Simulation summary

Calculations on the (112̄0) AlBN₂ surface (space group R3m, no. 160) (8.6 Å thick layer) with revPBE (remark: doubtful: it includes the strain energy of another functional's geometry) yield a surface energy of 1.0 J/m2. With PBE, we obtain for the (0 1 0) LiCoF₄ surface (space group P2₁/c, no. 14) (4.8 Å thick layer) (remark: not the ground state) an ionization potential of 7.8 eV. Calculations on a S-for-N substitution (SN) (site 4 of 8) in Ge₂SiN₄ (space group Pm, no. 6) (substitution level 1/16) with PBEsol yield a lattice constant a of 7.843 Å, a lattice constant b of 3.113 Å, a lattice constant c of 8.146 Å, a mean distance from the doped site to its 3 nearest neighbours of 2.211 Å and a change in volume per atom of 4.635 %. With rev-vdW-DF2, we obtain for a neutral missing Ti atom (VTi) in CdI2-type TiTe₂ (supercell of 27 atoms) a density of states within about 0.4 eV of the Fermi level of 0.545 states/eV per atom. Calculations on the (101̄0) ε-TiO surface (11.6 Å thick layer) with LDA yield a density of states within about 0.2 eV of the Fermi level of 0.633 states/eV per atom. With LDA, we obtain for the (10-10) surface of Mn3Pt (space group P63/mmc) (8.9 Å film) (remark: doubtful) a work function of 5.2 eV. With PBE+D3(BJ), we obtain for a Ge-for-Ga substitution (GeGa) in GaAlO₃ (space group R32, no. 155) (with 12.5% germanium) a net spin moment of the cell of 0.926 μB and a largest spin moment on one atom of 0.247 μB. With revPBE, we obtain for the (1 0 0) HfO₂ surface (space group P4₂/nmc, no. 137) (8.8 Å thick layer) an ionization potential of 4.9 eV. Calculations on the (0 1 0) ordered Sc₀.₅Al₀.₅N surface (space group Pna2₁, no. 33) (10.3 Å thick layer) with PBEsol yield an ionization potential of 4.4 eV. Calculations on dhcp Pd (space group P6₃/mmc, no. 194) with PBEsol yield a density of states within about 0.2 eV of the Fermi level of 2.132 states/eV per atom and a mean Fermi velocity of 2.389 10⁵ m/s. With BLYP, we obtain for the (100) surface of YTiSi (space group P4/nmm) (4.0 Å film) a density of states within about 0.2 eV of the Fermi level of 0.868 states/eV per atom, a spin polarisation near the Fermi level of 9.27 % and a largest spin moment on one atom of 0.860 μB. With SevenNet-l3i5 (machine-learned potential), we obtain for inverse perovskite Ca₃PbO a volume of 23 Å³/atom. Experiment gives it a volume of 22.77 Å³/atom (diffraction).